Simulation summary

formula & space group & system & theory & remark & result & observed \\
\hline
Ta2SiGe & Pmmm & at 3 GPa & MACE-MPA-0 (machine-learned potential) & - & average volume per atom 16.1 Å³/atom & - \\
BaTiTe$_2$H$_2$ & Pmm2, No. 25 & +1.5% biaxial strain parallel to (100) & DFT-PBE & without LO-TO splitting & highest phonon wavenumber at q = 0 (without LO–TO splitting) 1270 1/cm & - \\
Na$_3$SbO$_4$ & P$\bar{4}$3n, No. 218 & +2% biaxial strain parallel to (111) & PW91 & - & average volume per atom 16.1 Å³/atom & unstrained Na3SbO4 (P2/c): volume 12.21 Å³/atom (diffraction) \\
Mg$_2$SiGeO$_6$ & Cm, No. 8 & - & rigid-ion Morse (force field) & - & average volume per atom 10.7 Å³/atom & - \\
FePtNi$_6$ & P4/mmm, No. 123 & -0.75% axial strain in the [001] direction & DFT-PBE & - & lattice parameter a 3.616 Å; lattice constant c 7.120 Å; volumetric mass density 10.76 g cm⁻³; mean nearest-neighbor separation 2.502 Å; minimum first-shell distance around Fe 2.483 Å; d$_{max}$ from Fe to its first coordination shell 2.557 Å & - \\
L12 Pt$_3$Pb & - & - & DFT-PBEsol & - & N(E$_F$) 0.306 states/eV per atom; Fermi-surface average of v$_F$ 2.857 10⁵ m/s; Hill shear modulus 51.68 GPa; VRH Young's modulus 143.0 GPa; elastic modulus C$_{11}$ 255.2 GPa; elastic modulus C$_{12}$ 180.6 GPa & - \\
KBiS2 & R-3m & - & MACE-MPA-0+D3(BJ) (machine-learned potential) & - & incompressibility 40 GPa & - \\
SnMoS$_4$ & P3m1, No. 156 & at 4 GPa & rev-vdW-DF2 & - & average volume per atom 18.8 Å³/atom & - \\
hcp Au & P6$_3$/mmc, No. 194 & +1% biaxial strain parallel to (11$\bar{2}$0) & PBEsol+D3 & - & electronic DOS in a window of about ±0.2 eV centered on the Fermi energy 0.311 states/eV per atom & - \\
MnPt & P4/mmm, No. 123 & +1% biaxial strain parallel to (001) & DFT-PBEsol & doubtful: the run may have ended in a false, metastable or unconverged electronic or spin state & average volume per atom 14.0 Å³/atom & unstrained MnPt (P4/mmm): volume 14.66 Å³/atom (diffraction) \\
ZnSiN$_2$ & P3m1, No. 156 & +2.25% biaxial strain parallel to (0001) & DFT-PBE & - & E(ε) − E(0) 12.16 meV per atom; average of the two in-plane principal stresses (tension taken as positive) 7.879 GPa & - \\
Li3Bi & P63/mmc & +0.8% uniaxial strain along [11-20] & DFT-PBEsol & without LO-TO splitting & highest phonon wavenumber at q = 0 (without LO–TO splitting) 405 1/cm & - \\